Simulation summary

At the DFT-PBE level, C substituting for N (C_N) (site 3 of 5) in B₆N₅P (No. 8) (1 out of 15) shows a lattice constant a of 10.07 Å, a lattice constant b of 2.628 Å, a lattice constant c of 6.513 Å, a mean distance from the doped site to its 4 nearest neighbours of 1.597 Å and a change in volume per atom of 0.211 %.
At the DFT-PBE level, Mn substituting for Rh (Mn_Rh) in rhodium(III) sulfide (Rh₂S₃) (No. 167) (1 out of 12) shows a lattice constant a of 5.996 Å, a lattice constant c of 15.85 Å, a mean distance from the doped site to its 6 nearest neighbours of 2.335 Å and a change in volume per atom of -0.427 %.
According to DFT-PBEsol, Zn substituting for Tl (Zn_Tl) in thallium hexafluorosilicate (Tl₂SiF₆) (No. 225) (1 out of 8) has a lattice constant a of 8.428 Å, a mean distance from the doped site to its 12 nearest neighbours of 2.911 Å and a change in volume per atom of 0.990 %.
According to DFT-PBEsol, wurtzite AlN (P63mc) (under +0.75% of biaxial strain in the (0001) plane) has a lattice constant a of 3.138 Å and a lattice constant c of 4.959 Å. Measurements on unstrained AlN (wurtzite, P63mc) find a = 3.111, c = 4.979 Å.
At the DFT-PBE level, O substituting for N (O_N) in molybdenum mononitride (MoN) (No. 194) (1 out of 16) shows a lattice constant a of 2.862 Å, a lattice constant c of 11.44 Å, a mean distance from the doped site to its 6 nearest neighbours of 2.241 Å and a change in volume per atom of 0.421 %.
According to DFT (r2SCAN), Ge substituting for Bi (Ge_Bi) in Al₂BiScO₆ (No. 146) (1 out of 4) has a lattice constant a of 5.201 Å, a lattice constant c of 13.17 Å, a mean distance from the doped site to its 6 nearest neighbours of 2.148 Å and a change in volume per atom of -1.199 %.
At the r2SCAN+D3(BJ) level, Sb substituting for Te (Sb_Te) in CdI2-type zirconium ditelluride (1 out of 18) shows a lattice constant a of 3.979 Å, a lattice constant c of 6.658 Å, a mean distance from the doped site to its 3 nearest neighbours of 2.886 Å and a change in volume per atom of -1.200 %.
At the r2SCAN+D3(BJ) level, PtSnS₄ (No. 164) shows a lattice constant a of 3.597 Å and a lattice constant c of 11.14 Å.
According to DFT-PBE, Zr substituting for Ca (Zr_Ca) in MgCa₂Li (No. 225) (1 out of 16) has a lattice constant a of 7.872 Å, a mean distance from the doped site to its 8 nearest neighbours of 3.202 Å and a change in volume per atom of -3.047 %.
At the DFT-PBEsol level, Hf substituting for Ta (Hf_Ta) (site 1 of 3) in Ta₅Zr₂C₇ (No. 2) (1 out of 10) shows a lattice constant a of 3.184 Å, a lattice constant b of 5.528 Å, a lattice constant c of 9.568 Å, a mean distance from the doped site to its 6 nearest neighbours of 2.283 Å and a change in volume per atom of 0.767 %.
At the DFT-PBEsol level, Bi₅AlGa₄ (No. 8) shows a lattice constant a of 7.742 Å, a lattice constant b of 22.43 Å and a lattice constant c of 4.469 Å.
According to DFT-PBE, LiAg3O2 (Ibam) has a lattice constant a of 6.065 Å, a lattice constant b of 10.01 Å, a lattice constant c of 5.733 Å, a density of 6.922 g/cm³, a mean distance to the nearest neighbour of 2.098 Å and a mean distance from Li to its 4 nearest neighbours of 2.051 Å. In experiments on LiAg3O2 (Ibam), a = 5.974, b = 9.945, c = 5.694 Å (diffraction, on the paper's own axes) and the density is 7.04 g/cm³.